We ran PET-OMat-S (machine-learned potential) on InGa2NSb2 (Cm) and found that its enthalpy of formation is 0.05 eV/atom.
When BaSrZr2O6 (R3m) is calculated with rigid-ion Morse (force field) (remark: doubtful), the average volume per atom is 14.6 Å^3/atom.
When NaLaTi2O6 (P4/mmm) is calculated with MACE-MPA-0 (machine-learned potential), the elastic modulus C44 is 86.47 GPa, the ν (Hill average) is 0.284, the polycrystalline longitudinal sound velocity is 8.029 km s⁻¹, the aggregate shear-wave velocity V_S is 4.411 km s⁻¹ and the Θ_D (elastic) is 640.1 K.
We ran DFT-r2SCAN on CaBi2TiO6 (R3) (under 4 GPa) and found that its calculated energy band gap is 3.23 eV.
We ran RPA@r²SCAN on NiPdSi (P4/nmm) and found that its enthalpy of formation is -0.59 eV/atom.
We ran DFT-PBEsol on Li4FeN2 (Immm) (remark: doubtful: this method may have relaxed the cell to another structure than the given one) and found that its Hill shear modulus is 29.12 GPa and its Young's modulus (Voigt–Reuss–Hill average) is 72.53 GPa.
We ran DFT-r2SCAN on PtAg15 (P-6m2) and found that its density ρ is 10.96 g cm⁻³, its average nearest-neighbour interatomic distance is 2.880 Å, its lattice parameter a is 5.786 Å, its cell parameter along the c axis is 9.472 Å and its average distance from the Ag site to its 12 nearest neighbors is 2.896 Å.
We ran LDA (VWN) on beta-Zn2V2O7 (C2/m) and found that its direction-averaged hole mass m_h (harmonic mean) is 1.859 m_e.
When HfTa2VO8 (C222) (under 6 GPa) is calculated with DFT-r2SCAN, the average volume per atom is 12.6 Å^3/atom.
When FeCo2B (Pnma) (+0.5% equibiaxial strain in (100)) is calculated with MACE-MPA-0 (machine-learned potential), the strain-induced change in total energy is 0.463 meV per atom and the average in-plane normal stress (+ tensile, − compressive) is 1.549 GPa.
We ran MS-B86bl on Tl2NbBr6 (C2/m) and found that its density of electronic states g(E) within roughly 0.2 eV on either side of the Fermi level is 1.098 states/eV per atom.
When AgAlO2 (I-42d) is calculated with DFT-HSE06, the calculated E_g (direct) is 2.643 eV.
We ran DFT-r2SCAN on Mo2O3 (R-3c) (-2% uniaxial strain along [11-20]) and found that its average volume per atom is 10.4 Å^3/atom.
When Cu2Pd5 (C2/m) (in the unit cell of Pt2Pd5) is calculated with DFT-PBEsol, the density of electronic states g(E) within roughly 0.2 eV on either side of the Fermi level is 1.336 states/eV per atom.
We ran BEEF-vdW on TiPo (P63/mmc) and found that its density of electronic states g(E) within roughly 0.2 eV on either side of the Fermi level is 0.843 states/eV per atom and its average v_F is 1.884 10⁵ m/s.
We ran r²SCAN-L on Cu2HgSiSeTe3 (Cc) (remark: doubtful: it includes the strain energy of another functional's geometry) and found that its enthalpy of formation is -0.06 eV/atom.
When Be3N2 (Ia-3) is measured, the band gap is 3.8 eV (film, ellipsometry). When hexagonal Be3N2 is calculated with DD-r²SCANH, the calculated E_g (direct) is 7.074 eV.
We ran DFT-HSE06 on NbPt (Pm-3m) and found that its density of electronic states g(E) within roughly 0.2 eV on either side of the Fermi level is 1.035 states/eV per atom and its average v_F is 5.670 10⁵ m/s.
When γ′-Co4N (+0.75% equibiaxial strain in (001)) is calculated with SevenNet-l3i5 (machine-learned potential), the strain-induced change in total energy is 0.780 meV per atom and the average in-plane normal stress (+ tensile, − compressive) is 1.621 GPa.
When Fe4CoZn5 (P4/mmm) (in the unit cell of Fe4CoAl5) is calculated with DFT-PBEsol, the net spin moment is 0.78 μB per atom.
Experiment gives C12H12O4 (C2/m) at ambient pressure a volume of 9.20 Å³/atom (293 K, diffraction). We ran PET-OMat-S+D3(BJ) (machine-learned potential) on C12H12O4 (C2/m) (under 3 GPa) and found that its average volume per atom is 7.6 Å^3/atom.
When V2GaS4 (I41/amd) (-2% uniaxial strain parallel to [110]) is calculated with DFT-HSE06 (remark: doubtful: the run may have ended in a false, metastable or unconverged electronic or spin state), the calculated energy band gap is 0.00 eV.
We ran DFT-HSE06 on Co3Si (Pm-3m) (without spin polarization) and found that its density of electronic states g(E) within roughly 0.4 eV on either side of the Fermi level is 0.728 states/eV per atom.
We ran DFT-r2SCAN on CsCl-type IrAl (+1.5% uniaxial strain parallel to [001]) and found that its average volume per atom is 13.5 Å^3/atom.
We ran DFT-HSE06 on SrZnBiF (P4/nmm) and found that its average volume per atom is 23.1 Å^3/atom.
We ran DFT (LDA) on In3BNAs3 (R3m) and found that its calculated energy band gap is 0.00 eV.
When Ti2CdCl4 (C2/m) is calculated with DFT-PBEsol, the density ρ is 3.466 g cm⁻³, the average nearest-neighbour interatomic distance is 2.532 Å, the lattice parameter a is 18.45 Å, the lattice parameter b is 3.140 Å, the cell parameter along the c axis is 5.807 Å and the angle β between the conventional lattice vectors a and c is 94.64 deg.
We ran r²SCAN0 on Cs3ReO4 (I-42m) and found that its calculated E_g (direct) is 4.266 eV.
We ran DFT-PBEsol on BaPbTeO6 (P312) and found that its enthalpy of formation is -1.61 eV/atom.
In the lab, NaTaO3 (orthorhombic perovskite, Pnma) shows a formation enthalpy of -1378 kJ/mol (powder, 298 K, oxide melt solution calorimetry with thermochemical cycle). When tetragonal NaTaO3 is calculated with DFT-r2SCAN (remark: doubtful: it includes the strain energy of another functional's geometry), the enthalpy of formation is -2.92 eV/atom.
We ran SCAN on PdNi2B (Cmcm) and found that its calculated energy band gap is 0.00 eV.
We ran DFT-PBEsol on Sr2NiO4 (I4/mmm) (spins alternating (101) planes) and found that its net spin moment is 0.00 μB per atom.